Calculations on ordered PbTe0.5Se0.5 [R-3m, #166] with DFT-LDA yield an electronic dielectric constant of 29.15, a lowest zone-center optical phonon frequency of 49 cm^-1, a highest phonon frequency at Γ with the non-analytical term correction of 133 cm^-1, an average Pb BEC of 5.50 e and a largest principal refractive index of 5.42.

In experiments on LuIrSi (Pnma), the volume is 16.97 Å³/atom (diffraction). Calculations on LuIrSi [Pnma] with r2SCAN+rVV10 yield a volume of 16.8 Å³ per atom.

Experiment gives CsSnIBr2 (alloy, Pm-3m) a band gap of 1.65 eV (optical absorption onset). With hybrid DFT (HSE06), we obtain for CsSnIBr2 [P4/mbm] a theoretical bandgap energy of 0.94 eV.

With DFT (r2SCAN), we obtain for sodalite (Na4Al3Si3O12Cl) an electronic dielectric constant of 2.21.

With DFT (r2SCAN), we obtain for Zr3As [Pnma] a ρ of 6.91 g/cm3, an energy above the convex hull of competing phases of 32 meV/atom, a cohesive energy of the solid of 5.79 eV atom⁻¹ and a density of states at the Fermi energy of 0.90 per eV per atom.

When NiP2 (C2/c) is measured, the volume is 14.59 Å³/atom (diffraction). With DFT (PBEsol), we obtain for cubic NiP2 [Pa-3] a volume of 13.1 Å³ per atom.

With DFT (PBE), we obtain for TeO2 [P21/c] a net spin moment of 0.00 μB/atom.

Calculations on RaAl2F8 [I-42m, #121] with PBEsol, harmonic yield a softest optical mode frequency at q = 0 in GGA-PBEsol (negative if unstable) of -9 cm^-1, a highest Γ-point phonon frequency without LO-TO splitting (PBEsol) of 643 cm^-1, a PBEsol-calculated frequency of the lowest-lying cell-doubling phonon (negative for an unstable mode) of -36 cm^-1, a most negative phonon frequency (PBEsol, 0 if no imaginary modes) of -36 cm^-1 and an upper edge of the PBEsol phonon spectrum of 744 cm^-1.

Calculations on Rh3PtPbSb3 [P3m1, #156] with DFT (PBEsol) yield a formation enthalpy of -0.38 eV atom⁻¹.

With DFT (PBEsol), we obtain for cubic rhenium(VI) oxide a phonon contribution to the resistivity at T = 300 K along the best-conducting axis, including spin-orbit effects of 5.78 μΩ·cm, a resistivity anisotropy ρ_max/ρ_min with SOC of 1, an electrical resistivity due to phonon scattering at 77 K in the Ziman approximation, with spin-orbit interaction of 0.32 μΩ·cm, a temperature coefficient of resistivity (TCR) due to electron-phonon scattering at 300 K, including spin-orbit interaction of 0.552 % per K, a Drude scattering time τ at 300 K (with SOC) of 26.5 fs and a PBEsol plasma energy including spin-orbit coupling of 5.65 eV.

Calculations on AuGaCl4 [I4/mcm] with rev-vdW-DF2 yield a ρ of 4.32 g/cm3 and an energy above the convex hull of competing phases of 310 meV/atom.

Calculations on Cs4Cu3Cd5Sb15 [R3, #146] with hybrid DFT (HSE06) yield a theoretical bandgap energy of 0.97 eV.